DFT results

Formula  Space group  experimental value  Method  Remark  Result
Mg₃₂MnRh₃₁Si₃₂  Cm, no. 8  -  DFT-r2SCAN  the magnetic order is undecided  largest atomic moment 2.91 μB; magnetisation 0.02 T; size of the spin polarisation at Fermi level 1 %
Hf₂VAl₃  R3̄m, no. 166  -  DFT-r2SCAN  -  largest atomic moment 1.91 μB; magnetisation 0.00 T; size of the spin polarisation at Fermi level 0.00 %; lead of parallel spins over the best other order -292 meV per magnetic atom
inverse spinel NiAl₂O₄  Imma, no. 74  -  DFT-HSE06  -  largest atomic moment 1.69 μB; magnetisation 0.00 T; lead of parallel spins over the best other order -5 meV per magnetic atom
VOCl  Pmmn, no. 59  ordered moment 1.3 μB (for V, roughly, at 2 K, by neutron diffraction, on a powder)  DFT-r2SCAN  -  largest atomic moment 1.49 μB; magnetisation 0.00 T; lead of parallel spins over the best other order -17 meV per magnetic atom
CrRh₅  Cmmm, no. 65  -  DFT-r2SCAN  -  largest atomic moment 2.60 μB; magnetisation 0.13 T; size of the spin polarisation at Fermi level 25 %; lead of parallel spins over the best other order 64 meV per magnetic atom
LiCr3O8  Pnnm  -  DFT-HSE06  -  largest atomic moment 2.42 μB; magnetisation 0.00 T; lead of parallel spins over the best other order -10 meV per magnetic atom
zincblende CoO  -  CoO (Fm-3m): ordered moment 3.8 μB (for Co, bulk)  DFT-r2SCAN  -  largest atomic moment 2.29 μB; magnetisation 0.00 T; lead of parallel spins over the best other order -145.7 meV per magnetic atom
Zn₂V₄O₉  P1̄, no. 2  -  r²SCAN+U+rVV10  -  largest atomic moment 1.41 μB; magnetisation 0.47 T; lead of parallel spins over the best other order 5 meV per magnetic atom
Y₆OsO₁₂  R3̄, no. 148  -  DFT-r2SCAN  the magnetic order is undecided  largest atomic moment 0.90 μB; magnetisation 0.00 T; lead of parallel spins over the best other order 0.0 meV per magnetic atom
La₅Tl₂Bi₂  Cmce, no. 64  -  DFT-r2SCAN  the magnetic order is undecided  largest atomic moment 0.15 μB; magnetisation 0.04 T; size of the spin polarisation at Fermi level 84 %
Mg₃Ni₃MnO₈  R3̄m, no. 166  -  r²SCAN+U  -  largest atomic moment 2.66 μB; magnetisation 0.24 T; lead of parallel spins over the best other order -10 meV per magnetic atom
La₁₇TiSn₆O₃₆  P1, no. 1  -  DFT-r2SCAN  the magnetic order is undecided  largest atomic moment 0.54 μB; magnetisation 0.01 T; lead of parallel spins over the best other order 0.0 meV per magnetic atom
Fe2Co  I4/mmm  Fe2Co (phase not stated): saturation magnetisation 2.43 T (298 K, saturation induction, approximate composition)  DFT-r2SCAN  -  largest atomic moment 2.94 μB; magnetisation 2.51 T; size of the spin polarisation at Fermi level 14 %; lead of parallel spins over the best other order 279 meV per magnetic atom
Ni₇VO₁₆  P3̄m1, no. 164  -  r²SCAN+U+rVV10  the magnetic order is undecided  largest atomic moment 0.50 μB; magnetisation 0.05 T; size of the spin polarisation at Fermi level 100 %; lead of parallel spins over the best other order 0.0 meV per magnetic atom
U₆Ni₃Cu₃Sb₈  C2, no. 5  -  DFT-r2SCAN  -  largest atomic moment 2.39 μB; magnetisation 0.40 T; size of the spin polarisation at Fermi level 100 %; lead of parallel spins over the best other order 15 meV per magnetic atom
Y₁₅MoAu₁₆  Fm3̄m, no. 225  -  DFT-r2SCAN  -  largest atomic moment 2.89 μB; magnetisation 0.04 T; size of the spin polarisation at Fermi level 7 %; lead of parallel spins over the best other order 6 meV per magnetic atom